* InGa2AlSb4 (Pm): PET-OMat-S (machine-learned potential) ΔHf -0.12 eV per atom
* LiZn2 (P6/mmm): PET-OMAD-S (machine-learned potential) ΔHf -0.17 eV per atom
* MgCoO2 (Cm): r2SCAN (remark: doubtful: it includes the strain energy of another functional's geometry) ΔHf -2.04 eV per atom
* MgZn3S2Se2 (P3m1): PBE ΔHf -0.87 eV per atom
* lanthanum indium oxide (Pm-3m): SevenNet-0+D3(BJ) (machine-learned potential) ΔHf -2.32 eV per atom
* AlB3P4 (P-43m): PBE ΔHf -0.22 eV per atom
* NbRu2IrO8 (Imm2): PBEsol ΔHf -1.45 eV per atom
* GaSBr (Pmmn): SevenNet-0+D3(BJ) (machine-learned potential) ΔHf -0.84 eV per atom
* GeTi2O6 (C2): PBEsol (remark: doubtful: it includes the strain energy of another functional's geometry) ΔHf -2.59 eV per atom
* Ta2WCN2 (P3m1): WC (remark: doubtful: it includes the strain energy of another functional's geometry) ΔHf -0.90 eV per atom
* CuGaSSe (I212121): PBE ΔHf -0.53 eV per atom
* Sn3Ge2Si9 (R3m): PBE ΔHf 0.13 eV per atom
* yttrium orthotantalate (P-4m2): PBEsol ΔHf -3.17 eV per atom [lab value: YTaO4 (M' monoclinic, P2/c): formation enthalpy = -2067 kJ/mol (powder, 298 K, oxide melt solution calorimetry with literature oxide enthalpies)]
* Ge2S3Se (P3m1): PET-OMAD-S (machine-learned potential) (remark: doubtful: it includes the strain energy of another functional's geometry) ΔHf -0.25 eV per atom
* CaSc2HfO6 (R32): vdW-DF-cx (remark: doubtful: it includes the strain energy of another functional's geometry) ΔHf -3.61 eV per atom
* Sn2CGe (P-6m2): r²SCAN+rVV10 ΔHf 1.23 eV per atom
* Au3PS3 (R3c): r2SCAN ΔHf -0.12 eV per atom
* 4H-carborundum: PET-OMAD-S (machine-learned potential) ΔHf -0.27 eV per atom [lab value: formation enthalpy = -66.6 kJ/mol (4H)]
* ZrHfS4 (Cmmm): PET-OMAD-S (machine-learned potential) ΔHf -1.49 eV per atom
* ThIrZn (P-62m): MACE-MPA-0 (machine-learned potential) ΔHf -0.75 eV per atom
* 2H-cadmium(II) iodide: r²SCAN+D4 (remark: doubtful: it includes the strain energy of another functional's geometry) ΔHf -0.94 eV per atom [lab value: formation enthalpy = -48 kcal/mol (CdI2 type, 298 K)]
* BaPbIrO4 (I4mm): PBE (remark: doubtful: it includes the strain energy of another functional's geometry) ΔHf -1.31 eV per atom
* Eu3FeO (Pm-3m): PBE ΔHf -0.77 eV per atom
* VNbSe4 (Pmma): PBE ΔHf -0.42 eV per atom